{"compound": "TlCdVO₄", "space_group": "Cm, #8", "method": "DFT (r2SCAN)", "cell volume per atom [Å³/atom]": 19}
{"compound": "B1 LaP", "experimental value": "formation enthalpy = -1.57 eV/atom (NaCl type)", "method": "the RPA on formation and cohesion (on PBEsol's orbitals)", "energy of formation from the elements within the RPA [eV per atom]": -1.68}
{"compound": "Ti₂TcCu", "space_group": "Fm3̄m, #225", "method": "DFT (r2SCAN)", "bulk elastic modulus [GPa]": 182}
{"compound": "NaCu4FeO8", "space_group": "F-43m", "method": "DFT (r2SCAN)", "E_form [eV per atom]": -0.9}
{"compound": "trirutile Ta₂VO₆", "method": "hybrid DFT (HSE06)", "calculated smallest direct gap [eV]": 1.63, "density [g/cc]": 8.11}
{"compound": "K₂LiVS₄", "space_group": "Fddd, #70", "method": "r2SCAN+rVV10", "energy change ΔE on giving off solid S [eV per atom]": 0.44, "first-step mass loss due to S release [%]": 4.9}
{"compound": "KCuMn₂O₆", "space_group": "C2/m, #12", "method": "r2SCAN+U", "density [g/cc]": 3.73, "ΔE vs. competing phases [meV/atom]": -50}
{"compound": "LiBaF3", "space_group": "P63/mmc", "method": "DFT (r2SCAN)", "cell volume per atom [Å³/atom]": 13}
{"compound": "RbFeTi3O8", "space_group": "Amm2", "method": "DFT (r2SCAN)", "cell volume per atom [Å³/atom]": 14}
{"compound": "Hg₃Te₂Se", "space_group": "Cc, #9", "method": "r2SCAN+rVV10", "calculated bandgap energy [eV]": 0.0}
{"compound": "PbSnS2", "space_group": "Pmc21", "method": "DFT (r2SCAN)", "cell volume per atom [Å³/atom]": 26}
{"compound": "CuFeSe2", "space_group": "I-42d", "method": "r2SCAN linear response, Monte Carlo", "Néel temperature from linear-response theory [K]": 638}
{"compound": "CuC₄N₃", "space_group": "R3̄c, #167", "method": "DFT (r2SCAN)", "magnetic moment per atom [μB/atom]": 0.0}
{"compound": "GaSiSe", "space_group": "R3̄m, #166", "method": "r2SCAN+rVV10", "E_form [eV per atom]": -0.4}
{"compound": "SrMnO₃", "space_group": "R3̄m, #166", "experimental value": "SrMnO3 (4H hexagonal perovskite, P63/mmc): band gap = 2.5 eV (film, UV-Vis transmission)", "method": "r2SCAN+U", "calculated smallest direct gap [eV]": 1.03}
{"compound": "Ni₂FeGa", "space_group": "Fm3̄m, #225", "method": "DFT (PBE)", "cell volume per atom [Å³/atom]": 12}
{"compound": "K₄H₂O", "space_group": "R3̄m, #166", "method": "hybrid DFT (HSE06)", "calculated bandgap energy [eV]": 3.6}
{"compound": "K₃CaMgSbO₆", "space_group": "C2, #5", "method": "hybrid DFT (HSE06)", "calculated bandgap energy [eV]": 4.7}
{"compound": "Bi₄Te₃Se₃", "space_group": "Pmn2₁, #31", "system": "spin-restricted", "method": "r2SCAN+rVV10", "cell volume per atom [Å³/atom]": 32}
{"compound": "Li₇MgN₃", "space_group": "R3̄m, #166", "method": "the RPA on the volume (on PBEsol's orbitals)", "RPA equilibrium volume [Å³/atom]": 9.07}
{"compound": "CuTaO₂I₂", "space_group": "Cmcm, #63", "method": "hybrid DFT (HSE06)", "calculated smallest direct gap [eV]": 0.70}
{"compound": "NaAlSiO₄", "space_group": "I4̄, #82", "experimental value": "NaAlSiO4 (calcium ferrite type, Pnma): bulk modulus = 220 GPa; NaAlSiO4 (nepheline, P63): shear modulus = 31.2 GPa (natural mineral, Vishnevya Mts), Young's modulus = 77.4 GPa (natural mineral, Vishnevya Mts)", "method": "DFT (r2SCAN)", "K [GPa]": 62, "shear elastic modulus [GPa]": 36, "elastic modulus [GPa]": 90}
{"compound": "TlLaSe2", "space_group": "R-3m", "method": "hybrid DFT (HSE06)", "calculated smallest direct gap [eV]": 2.58, "density [g/cc]": 6.35}
{"compound": "KCa(CO₃)F", "space_group": "P6̄m2, #187", "experimental value": "volume = 14.34 Å³/atom (295 K, diffraction)", "method": "DFT (r2SCAN)", "cell volume per atom [Å³/atom]": 14}
{"compound": "HfZr₂W₆", "space_group": "I4₁/amd, #141", "method": "DFT (r2SCAN)", "shear elastic modulus [GPa]": 96.1, "elastic modulus [GPa]": 253}
{"compound": "Sm₅CuBi₃", "space_group": "P6̄2m, #189", "method": "DFT (PBEsol)", "Hubbard-I promotion energy of an f electron into empty conduction states [eV]": 5.4}
{"compound": "Zr3TiFe8", "space_group": "R3m", "method": "DFT (r2SCAN)", "density [g/cc]": 7.32, "ΔE vs. competing phases [meV/atom]": 2, "E_coh [eV per atom]": 5.13, "density of states at the Fermi level [per eV per atom]": 0.61}
{"compound": "MnVO₃-I", "method": "hybrid DFT (HSE06)", "calculated bandgap energy [eV]": 2.1}
{"compound": "TiGeI₆", "space_group": "R3̄, #148", "method": "rev-vdW-DF2", "E_form [eV per atom]": -0.5}
{"compound": "Tl6ThI10", "space_group": "C2/m", "method": "hybrid DFT (HSE06)", "calculated smallest direct gap [eV]": 2.96}
{"compound": "FePdF₆", "space_group": "P2/c, #13", "method": "DFT (r2SCAN)", "E_form [eV per atom]": -2.0}
{"compound": "K2CaMgSb2", "space_group": "Ibam", "method": "DFT (PBE)", "magnetic moment per atom [μB/atom]": 0.0}